r2SCAN+rVV10 predicts that a (101)-oriented surface of Tl₄TiO₄ [P4₂/n, no. 86] (remark: perhaps lowered by a distortion) has a surface formation energy of 0.32 J m⁻².
hybrid DFT (HSE06) gives Ca₂Mg₄P₃Cl₃ [P-3, no. 147] a ΔH_f of -1.48 eV/atom.
TASK predicts that BaSrMgMoO₆ [F-43m, no. 216] has a computed TASK lowest direct band gap minus fundamental band gap of 0.06 eV.
DFT (r2SCAN) gives NaNi2SnTe2 [P-6m2] an average volume per atom of 21.9 Å^3/atom.
DFT (r2SCAN) gives K₂Ta₃S₆ [P6₃/mcm, no. 193] a bulk modulus B of 67 GPa.
DFT (r2SCAN) predicts that LaSc₂S₄ [Cmcm, no. 63] has a ΔH_f of -2.33 eV/atom.
DFT (r2SCAN) predicts that NaMg₁₅Hf₁₅CrB₆₄ [P6/mmm, no. 191] has a ΔH_f of -0.56 eV/atom.
HSE06, with the vacuum from r2SCAN+rVV10 predicts that a (001)-oriented surface of Ni₂V₄MoO₁₅ [C2/m, no. 12] has an EA (HSE06, most stable surface) of 6.33 eV.
DFT (r2SCAN) gives the (310) surface of Ba4ZnO [Cmcm] a vacuum work function of 2.33 eV.
hybrid DFT (HSE06) predicts that Li2CuSbS4 [I-42m] has a computed VBM–CBM gap of 1.91 eV.
DFT (r2SCAN) predicts that a (221)-oriented surface of B2 HfNi [Pm-3m, no. 221] (spin-paired calculation) has a vacuum work function of 3.53 eV.
DFT (r2SCAN) predicts that Sr₈Hf₃Ge₅O₂₄ [I4₁/a, no. 88] has a ΔH_f of -2.92 eV/atom.
G₀W₀@r2SCAN predicts that AgMg₃Te₄ [P-43m, no. 215] (start: r²SCAN) has a quasiparticle renormalization factor Z at E_F from G₀W₀ on top of r²SCAN of 0.58, a G0W0 band narrowing at the Fermi level (r2SCAN starting point) of -5 % and a G0W0 occupied bandwidth (r2SCAN starting point) of 3.83 eV.
r2SCAN+U predicts that Ti₄W₆O₂₅ [I-4, no. 82] has an average volume per atom of 12.8 Å^3/atom.
DFT (r2SCAN) predicts that a (210)-oriented surface of BaSr₃Be₄F₁₆ [Pm, no. 6] has a surface formation energy of 0.43 J m⁻².
DFT (r2SCAN) predicts that Ni₆GeAsP [P-62c, no. 190] has an average volume per atom of 11.6 Å^3/atom.
DFT (r2SCAN) gives Zr₃₂BC₂₄N₇ [Pmmm, no. 47] a ρ_calc of 6.68 g/cm^3, an energy above the convex hull of competing phases of 13 meV per atom, a cohesive energy (E_coh) of 7.56 eV/atom and a density of states at the Fermi energy of 0.18 per eV per atom.
r2SCAN+U gives alpha-Mn₂V₂O₇ (remark: the magnetic order is undecided) a net magnetic moment μ of 0.91 μB/atom.
DFT-PBEsol gives CaCu2O4 [Ccce] a ρ_calc of 4.39 g/cm^3 and an energy above the convex hull of competing phases of 90 meV per atom.
DFT (r2SCAN) predicts that BaZnIn6 [P4/mmm] has a ρ_calc of 6.69 g/cm^3, an energy above the convex hull of competing phases of 7 meV per atom, a cohesive energy (E_coh) of 2.56 eV/atom and a density of states at the Fermi energy of 0.28 per eV per atom.
r2SCAN, without spin-orbit coupling, over all directions predicts that AlSbSiO₆ [P4₂nm, no. 102] has an electron effective mass of 0.43 mₑ.
r2SCAN+rVV10 gives the (001) surface of CuHgCdTe3 [C2/m] a vacuum work function of 6.11 eV.
the study of a defect (r2SCAN, against HSE06's band edges) gives a gallium atom occupying a silicon lattice site (GaSi) in BeSiSb₂ [I-42d, no. 122] a defect formation energy for a midgap Fermi level, minimized over the allowed atomic chemical potentials of -0.06 eV.
DFT (r2SCAN) predicts that CoNi₂Zn [P4/mmm, no. 123] has a ρ_calc of 9.02 g/cm^3, an energy above the convex hull of competing phases of 42 meV per atom, a cohesive energy (E_coh) of 3.97 eV/atom and a density of states at the Fermi energy of 0.52 per eV per atom.
r2SCAN+rVV10 predicts that ordered In₀.₅Al₀.₅P [Pmc2₁, no. 26] has a computed VBM–CBM gap of 1.75 eV. In experiments on In0.5Al0.5P (zincblende random alloy, F-43m), the smallest direct gap is 2.6 eV (film, low-temperature optical absorption).
DFT (r2SCAN) gives Hf₈Ge₁₅RuO₄₈ [P1, no. 1] a ΔH_f of -2.36 eV/atom.
DFT (r2SCAN) predicts that KBa₃CdAsS₃ [R3m, no. 160] has an average volume per atom of 33.1 Å^3/atom.
DFT (r2SCAN) gives CuSbSe [Pnma, no. 62] a bulk modulus B of 58 GPa.
G₀W₀@r2SCAN predicts that HgZn₄SeS₄ [I-4, no. 82] has a one-shot GW band gap of 2.65 eV.
DFT (r2SCAN) gives the (10-13) surface of Al3W4N8 [P63/mmc] a surface formation energy of 2.09 J m⁻².
r2SCAN+rVV10 gives a (111)-oriented surface of C₄N₄S₃ [Pbcn, no. 60] a surface formation energy of 0.17 J m⁻².
DFT (r2SCAN) predicts that Hf₄Ta₂TlB₈Bi [C2/c, no. 15] has a ρ_calc of 11.29 g/cm^3, an energy above the convex hull of competing phases of 78 meV per atom, a cohesive energy (E_coh) of 6.73 eV/atom and a density of states at the Fermi energy of 0.18 per eV per atom.